First-principles data

crystal  space group  system  functional  remark  theoretical band gap [eV]  experiment
BiNaS2(11-20) slab  R-3m, rhombohedral  4.1 Å thin film  optB88-vdW  -  2.19  BiNaS2 (alloy, Fm-3m): band gap = 1.4 eV (nanostructure, optical absorption)
SnSi4CGe4  Imm2  (100) surface, 5.7 Å film  PBE  -  0.00  -
rock salt LiCl(001) slab  Fm-3m, cubic  10.1 Å thin film  PBE+D3(BJ)  -  6.50  bulk LiCl (Fm-3m): band gap = 9.4 eV
ZrHfSe3Te  Pm, monoclinic  -  PBEsol  -  0.00  -
chalcopyrite InCuS2(110) slab  I-42d, tetragonal  3.9 Å thin film  PBE  -  1.38  bulk InCuS2 (chalcopyrite, I-42d): band gap = 1.53 eV (single crystal, 300 K, spectroscopic ellipsometry)
NbTa6SbN8O8  P1, triclinic  -  r2SCAN  -  2.49  -
In2GaP2As  Imm2  (010) surface, 12.3 Å film  vdW-DF-C09  -  1.01  -
SnCu2Au(100) slab  Ama2, orthorhombic  4.3 Å thin film  PBE+rVV10L  -  0.00  -
HfSiO4(010) slab  Cmmm, orthorhombic  13.0 Å thin film  revPBE  -  1.58  bulk HfSiO4 (amorphous): band gap = 6.0 eV
3C-SiC  F-43m  (110) surface, 9.2 Å film, hydrogen-capped  PBE0@PBE  -  3.63  bulk SiC (beta, F-43m): band gap = 2.4 eV
MgSr2B2S6(100) slab  C2/m, monoclinic  4.8 Å thin film  PBEsol  -  1.95  -
ScGe2SbSe5  P3m1, trigonal  2D sheet, 2-layer  rev-vdW-DF2  -  0.00  -
1T-TaSe2  -  2D sheet, 2-layer  rev-vdW-DF2  -  0.00  bulk TaSe2 (P63/mmc): band gap = 0 eV (a metal, no gap)
ordered AlSb0.8As0.2  I-4, tetragonal  -  WC  -  1.23  -
GaRhLi2(110) slab  F-43m, cubic  6.3 Å thin film  r2SCAN  -  0.00  -
Cs2O(11-20) slab  R-3m, rhombohedral  10.7 Å thin film  HSE06  -  1.36  bulk Cs2O (R-3m): band gap = 2.0 eV
gamma-GaSe  R3m  sheet, 2 layers  PBEsol+D3(BJ)  -  1.43  GaSe (R3m): band gap = 3.5 eV (film, doped, 1 layer, 77 K, Scanning tunnelling spectroscopy)
ZnCd3S2Se2(010) slab  Cm, monoclinic  10.3 Å thin film  LDA  -  1.77  -
ZrSnS4  P2/m  sheet, 1 layer  HSEsol  -  1.01  -
ordered MgS0.6Se0.4  R3m, rhombohedral  -  HSE06  -  3.67  -
SnGe2S3Se3  P31m, trigonal  -  HSEsol  -  0.83  -
Zn4S3Se  P3m1  (11-20) surface, 9.5 Å film  HSE06@PBE  -  3.56  -
LaSi2NbO8(100) slab  I-4m2, tetragonal  6.9 Å thin film  HSE06@PBE  -  4.40  -
AlIn2As3(100) slab  I-4m2, tetragonal  4.3 Å thin film  HSE06@PBE  -  2.19  -
TeSe2  P1  -  r2SCAN  -  0.26  -
SnCuAgNi4Sb  I-4m2, tetragonal  -  BLYP  -  0.00  -
SnSSe  C2/m  sheet, 3 layers  HSE06@PBE  -  1.56  SnSSe (alloy, P-3m1): band gap = 1.59 eV (nanostructure, diffuse reflectance)
ordered Cs0.5Rb0.5O(100) slab  Imm2, orthorhombic  4.2 Å thin film  PBEsol  -  1.06  -
Al2Ga3InAs2Sb4  Cm, monoclinic  -  revPBE  doubtful: so small a gap may close between the k-points  0.02  -
VGaS4(110) slab  Cmcm, orthorhombic  16.9 Å thin film  HSE06  -  1.50  -
Si2CGe(010) slab  Cm, monoclinic  3.4 Å thin film  PBE  -  0.83  -
GaInPSb(11-20) slab  R3m, rhombohedral  6.4 Å thin film  PBE+D3  -  0.23  -